DFT (r2SCAN) gives Ti3Cu4Ga4 (Immm) a volume per atom of 14 A^3/atom.

hybrid DFT (HSE06) gives Sc2SiSe (Cmcm) a volume per atom of 19 A^3/atom.

r2SCAN+U predicts that MgNiSi2O6 (C2/c) has a volume per atom of 11 A^3/atom.

r2SCAN+rVV10 predicts that K4SCl2 (I41/amd) has a volume per atom of 32 A^3/atom.

DFT (r2SCAN) predicts that Ca2ScTaO6 (P21/c) has a volume per atom of 12 A^3/atom.

DFT (r2SCAN) predicts that CaHf3N4 (P63/mmc) has a volume per atom of 12 A^3/atom.

DFT (r2SCAN) predicts that Zr2TaTe6 (C2/m) has a volume per atom of 31 A^3/atom.

DFT (r2SCAN) gives CaO (non-spin-polarized) a volume per atom of 14 A^3/atom. When CaO (Fm-3m) is measured, the volume is 13.92 Å³/atom (300 K, diffraction).

r2SCAN+rVV10 gives InSnF3 (Cm) a volume per atom of 19 A^3/atom.

DFT (r2SCAN) gives ZrGe (Pnma) a volume per atom of 19 A^3/atom.

DFT (r2SCAN) gives Zn2SiO5 (Imm2) a volume per atom of 14 A^3/atom.

DFT (r2SCAN) predicts that SrNi2As2 (I4/mmm) has a volume per atom of 18 A^3/atom.